DFT results

At the r2SCAN+U level, Mn2V3O8 (space group R-3) (remark: the magnetic order is undecided) shows a maximum magnetic moment on an individual atom of 3.98 Bohr magnetons.

According to r2SCAN+rVV10, PtBr4 (space group P2/c) has an average volume per atom of 27.5 Å^3/atom.

According to GGA-PBE, NaLa2SbO6 (space group P21/c) has a net spin moment of 0.00 Bohr magnetons per atom.

According to r²SCAN, LiMn2(PO4)2 (space group P1) (remark: the magnetic order is undecided) has a maximum magnetic moment on an individual atom of 3.99 Bohr magnetons, a net magnetization of 0.76 T, a magnitude of the spin polarization at the Fermi level of 100 % and a lowest energy among non-FM spin configurations, referenced to FM of 5 meV per magnetic atom.

According to r²SCAN, LiLa2VO6 (space group C2) has an average volume per atom of 14.1 Å^3/atom.

According to the Hubbard-I limit (on PBEsol, with multiplets scaled to measurement), scheelite YbVO4 has a rare-earth valence (Hubbard-I) of 3 and a ΔCT (occupied bands → 4f states) of 3.9 eV.

According to PBEsol+DMFT at 600 K with a fixed double counting, NbMnGa (space group P-62m) (double counting: fixed, kelvin: 600) has a smaller of the magnetic-ion shares of the valence and conduction band edge states in DMFT, taken as 0 when no gap exists or a wide band sets it of 0.0 %.

According to r²SCAN, TiZn3Ga2 (space group P4/nmm) has a calculated energy band gap of 0.00 eV.

According to r²SCAN, Rb3V3O8 (space group P-3m1) has an average volume per atom of 15.7 Å^3/atom.

At the optB86b-vdW level, matlockite-type PbIF shows a calculated Eg (freestanding monolayer) of 2.30 eV.

At the HSEsol level, Mg3Ti2O7 (space group P-1) shows a calculated Eg^dir of 5.02 eV, a density of 3.56 g cm⁻³ and a formation energy with respect to competing phases of 64 meV/atom.

At the HSE level, NaCu3HfSe4 (space group P-43m) shows a calculated Eg^dir of 2.79 eV, a density of 5.39 g cm⁻³ and a formation energy with respect to competing phases of 29 meV/atom.